Formula; Space group; System; lab value; Method; Remark; Result
ZrTiS6; Pm; -; -; rVV10; -; formation energy -1.25 eV/atom
In2B3As2Sb3; R3m; -; -; DFT-r2SCAN; without LO-TO splitting; highest zone-center phonon 646 cm-1
triclinic Au2BaO3SeSi; P1, triclinic; -; -; DFT-PBEsol; -; "transverse speed of sound in a polycrystal 1.376 km/s; elastic Debye temperature 172.0 K"
Co2SnGe2; P-3m1; -; -; PET-OMat-S (machine-learned potential); -; lowest optical phonon at the zone centre (negative if imaginary) 36.35 cm⁻¹
hexagonal RuSn; P63/mmc, hexagonal; -; -; DFT-PBEsol; -; volume 19.3 Å³/atom
Cs2H6GeO6; R-3; -; -; DFT-PBEsol; -; bulk modulus 21 GPa
monoclinic BiSbSe5Sn2; Cm, monoclinic; -; -; PET-MAD-S 1.6 (machine-learned potential); -; lowest optical phonon at the zone centre (negative if imaginary) -72.53 cm⁻¹
cubic IrMgTiZn; F-43m, cubic; -; -; DFT-PBEsol; -; resistivity at 300 K 41.1 μΩ cm
rhombohedral Al2KNbO6; R3, rhombohedral; -; -; MACE-MPA-0 (machine-learned potential); without LO-TO splitting; highest zone-center phonon 747 cm-1
rhombohedral Bi2CaO6Sr; R3, rhombohedral; -2.25% biaxial strain in the (10-10) plane, other dimensions held; -; DFT-PBEsol; -; "energy relative to the unstrained cell 9.915 meV/atom; mean in-plane stress, positive in tension -4.927 GPa"
triclinic O12PbSe4Sn; P-1, triclinic; -; -; SCAN+rVV10; doubtful; hole mass (harmonic mean over directions) 2.511 m_e
rhombohedral Al4CuO8Sc; R3m, rhombohedral; -; -; DFT-PBEsol; doubtful; hole mass (harmonic mean over directions) 5.264 m_e
GaAlTe3; R3c; -; -; DFT (LDA); -; volume 26.2 Å³/atom
trigonal BGaP2; P3m1, trigonal; +1.6% biaxial strain in the (10-10) plane; -; DFT-r2SCAN; -; volume 16.2 Å³/atom
rhombohedral BiLiSSe; R3m, rhombohedral; -; -; DFT-PBEsol; -; "hole mass (harmonic mean over directions) 0.980 m_e; shear modulus (Hill average) 25.61 GPa; Young's modulus (Hill average) 64.32 GPa; elastic constant C11 89.73 GPa; elastic constant C12 29.71 GPa"
VSe; P63/mmc; -0.8% biaxial strain in the (0001) plane; -; MACE-MPA-0 (machine-learned potential); "not the ground state; without LO-TO splitting"; highest zone-center phonon 205 cm-1
tetragonal Cu3MoZn2; P4/mmm, tetragonal; -; -; PET-OMat-S (machine-learned potential); -; lowest optical phonon at the zone centre (negative if imaginary) 80.78 cm⁻¹
orthorhombic CuNiSc; Cmcm, orthorhombic; -; -; DFT-PBEsol; -; "longitudinal speed of sound in a polycrystal 5.364 km/s; transverse speed of sound in a polycrystal 2.587 km/s; elastic Debye temperature 357.2 K"
orthorhombic C2RhY; Amm2, orthorhombic; -; -; PBEsol+DMFT; -; calculated band gap 0.00 eV
tetragonal AuH5Rb2; I4mm, tetragonal; +2.4% biaxial strain in the (001) plane; -; HISS+SOC; -; "calculated smallest direct gap 2.941 eV; energy relative to the unstrained cell 1.575 meV/atom; mean in-plane stress, positive in tension 0.520 GPa"
orthorhombic AgAu2LaPd2; Imm2, orthorhombic; -; -; DFT-HSE06; -; volume 19.5 Å³/atom
tetragonal CdCsSb; P4/nmm, tetragonal; on the lattice of CsCdAs; -; DFT-PBEsol; -; lowest optical phonon at the zone centre (negative if imaginary) 31.84 cm⁻¹
orthorhombic AlAsInP; Pmm2, orthorhombic; +0.75% uniaxial strain along [001]; -; GFN1-xTB (tight binding); without LO-TO splitting; highest zone-center phonon 395 cm-1
alpha-PbO; P4/nmm; -; volume 19.63 Å³/atom (78 K, diffraction); rev-vdW-DF2; -; volume 20.5 Å³/atom
tetragonal BaN2SrZn; I4mm, tetragonal; -; -; DFT-PBEsol; without LO-TO splitting; highest zone-center phonon 664 cm-1
orthorhombic CaCdCu4O6; Pmm2, orthorhombic; -3% biaxial strain in the (100) plane; -; PET-OMAD-S (machine-learned potential); -; volume 11.4 Å³/atom
rhombohedral Al2InN4Sc; R-3m, rhombohedral; -2.4% biaxial strain in the (0001) plane; -; PET-OMAD-S (machine-learned potential); -; volume 9.7 Å³/atom
cubic AgCuSi; F-43m, cubic; -; -; DFT-PBEsol; -; volume 15.7 Å³/atom
cubic GePtZr; F-43m, cubic; -; GePtZr (Pnma): volume 16.91 Å³/atom (295 K, diffraction); r²SCAN-L; -; volume 19.8 Å³/atom
trigonal ordered Ga0.5Al0.5Sb; P3m1, trigonal; +1% uniaxial strain along [0001]; -; WC; -; "energy relative to the unstrained cell 0.842 meV/atom; uniaxial stress, positive in tension 1.006 GPa"
SrGaAlTe2S2; Pnc2; -; -; WC; -; formation energy -1.01 eV/atom
tetragonal Ba2OP2Sr2; I4/mmm, tetragonal; -; -; vdW-DF2; -; volume 30.5 Å³/atom